Simulation summary

K$_2$SeOF$_4$ (Cmcm) was studied in CHGNet 0.3.0 (machine-learned potential) (remark: without LO-TO splitting), where its highest optical phonon frequency at Γ equals 893 cm^-1.
Hf$_4$CP$_3$ (Pmmm) was studied in MACE-MPA-0 (machine-learned potential), where its formation energy per atom equals -1.1 eV/atom.
Ga$_2$AlInO$_6$ (R3) (2 GPa) was studied in DFT (PBEsol), where its ΔV/V equals -0.966 %.
Ga3AlN4 (P3m1) (-0.75% uniaxial strain along [0001]) was studied in GW (G₀W₀@PBE), where its calculated lowest direct bandgap equals 3.398 eV. In experiments on Ga3AlN4 (alloy, P63mc), the band gap is 3.95 eV (film, 106 nm, 300 K, spectroscopic ellipsometry).
Li$_3$FeN$_2$ (Ibam) was studied in LDA (VWN), where its net magnetic moment μ equals 0.1 μB per atom.
PbSrTi$_2$O$_6$ (P$\bar{6}$m2) was studied in LAK, where its V/N equals 14 Å³/atom.
In2AlP3 (I-4m2) was studied in DFT (PBE), where its cell parameter a equals 4.099 Å, its lattice constant c equals 17.41 Å, its mass density equals 3.967 g/cm³ and its mean NN distance equals 2.487 Å.
An isolated sheet of MgZnPI (uniaxially strained in-plane by +2%, normal to a shortest lattice vector) was studied in DFT (LDA) (remark: doubtful), where its CBM depth below vacuum equals 2.5 eV.
An isolated sheet of CdSnO$_2$ was studied in DFT (PBE), where its CBM depth below vacuum equals 3.3 eV.
SrPbZrTiO$_6$ (F$\bar{4}$3m) ((001) biaxial strain, ε$_∥$ = +3.6%, ε$_⊥$ = 0) was studied in PET-OMat-S+D3(BJ) (machine-learned potential), where its energy relative to the unstrained structure equals 38.66 meV/atom and its mean in-plane normal stress in the tension-positive convention equals 11.87 GPa.
An isolated sheet of Bi$_2$Te$_3$ (biaxial in-plane strain ε = +2.25%) was studied in DFT (r2SCAN), where its energy relative to the unstrained structure equals 7.613 meV/atom and its average in-plane stress (tensile positive) equals 1.543 N/m.
Within PET-MAD-S 1.6 (machine-learned potential), NaCl-type InTe is found to have a longitudinal wave speed c$_L$ in a polycrystal of 3.001 km s⁻¹, a v$_t$ (polycrystal) of 1.488 km s⁻¹ and a Debye temperature Θ$_D$ from the average sound velocity of 159.5 K. In the lab, InTe (I4/mcm) shows a Debye temperature of 169 K (single crystal, calorimetric, T^3 term of the specific heat).
MoSeTe (P$\bar{6}$m2) ((0001) biaxial strain, ε$_∥$ = +2%, ε$_⊥$ = 0) was studied in DFT (LDA), where its energy relative to the unstrained structure equals 9.937 meV/atom and its mean in-plane normal stress in the tension-positive convention equals 3.836 GPa.
Within rev-vdW-DF2, Mo4Se5Te3 (Pm) (remark: doubtful) is found to have an electron effective mass of 0.74 m_0.
PbSiGe$_2$ (P$\bar{4}$m2) was studied in DFT (PBEsol), where its elastic stiffness constant C$_{33}$ equals 85.33 GPa and its elastic stiffness constant C$_{44}$ equals 37.04 GPa.
Within PW91, AlGaMgO$_4$ (R3m) (3 GPa) is found to have a calculated energy gap of 3.2 eV.
Within HSE06@PBE, Al$_2$AsSb (R3m) (-3% uniaxial strain parallel to [0001]) is found to have a calculated lowest direct bandgap of 1.082 eV.
Within TPSS, PtNiAl$_3$ (P3m1) (4 GPa) is found to have an electronic density of states near the Fermi level (within about 0.2 eV) of 0.211 states/eV per atom.
Within MACE-MPA-0 (machine-learned potential), PtAgCu3 (R3m) is found to have an isotropic shear modulus μ (Hill approximation) of 50.37 GPa, an isotropic Young's modulus in the Voigt–Reuss–Hill (VRH) scheme of 134.9 GPa, an elastic stiffness constant C$_{11}$ of 236.6 GPa, an elastic stiffness constant C$_{12}$ of 111.5 GPa, an elastic stiffness constant C$_{13}$ of 87.88 GPa and an elastic stiffness constant C$_{33}$ of 218.5 GPa.
MgSnO2 (P4mm) was studied in PBE+D3(BJ), where its V/N equals 17 Å³/atom.
An isolated sheet of Al$_6$Te$_3$SeS$_2$ was studied in DFT (PBEsol), where its calculated energy gap equals 1.6 eV.
Sc$_2$InGaO$_6$ (P$\bar{6}$m2) was studied in PBE0, where its calculated energy gap equals 4.7 eV.
FeCoCu (P3m1) was studied in DFT (PBE), where its electronic density of states near the Fermi level (within about 0.2 eV) equals 1.051 states/eV per atom, its average Fermi velocity equals 2.619 10⁵ m/s, its spin polarization near E$_F$ equals -55.74 % and its maximum spin magnetic moment on a single atom equals 2.322 μB.
Within DFT (PBEsol), MnS$_2$ (Pnnm) (+1.5% uniaxial strain parallel to [100]) is found to have a largest S–ligand distance in the first coordination shell of 2.348 Å and a ⟨ε$_⊥$⟩ of -0.380 %.
Fe$_3$NiB$_2$ (Fmm2) (-3% uniaxial strain parallel to [001]) was studied in DFT (PBE), where its electronic density of states near the Fermi level (within about 0.2 eV) equals 0.716 states/eV per atom, its spin polarization near E$_F$ equals -20.22 % and its maximum spin magnetic moment on a single atom equals 2.038 μB.
Within DFT (PBEsol), Ni3Sn2Bi2 (C2/m) (-0.75% biaxial strain in the (001) plane) is found to have a V/N of 19 Å³/atom.
MgZn$_5$O$_6$ (Cm) was studied in DFT (PBE), where its calculated lowest direct bandgap equals 1.074 eV.
Ga$_2$AlN$_3$ (Cc) (-1% isotropic strain within the (001) plane) was studied in PBE0@PBE, where its calculated energy gap equals 4.3 eV. Experimentally, Ga2AlN3 (alloy, P63mc) has a band gap of 4.09 eV (film, photoluminescence peak).
Within DFT (r2SCAN), HfZrMo$_2$N$_4$ (Pmm2) is found to have a V/N of 11 Å³/atom.
Ca2Sc2CAs2 (P-6m2) was studied in hybrid DFT (HSE06), where its calculated lowest direct bandgap equals 0.178 eV.
Li2InPb (Fm-3m) (+1% biaxial strain in the (001) plane) was studied in DFT (PBEsol) (remark: doubtful: the k-mesh, or the interpolation on it, may be too coarse), where its electronic density of states near the Fermi level (within about 0.2 eV) equals 0.341 states/eV per atom and its average Fermi velocity equals 11.32 10⁵ m/s.
Within PBE+D3(BJ), Ge$_2$CO$_6$ (C2) is found to have a calculated energy gap of 3.8 eV.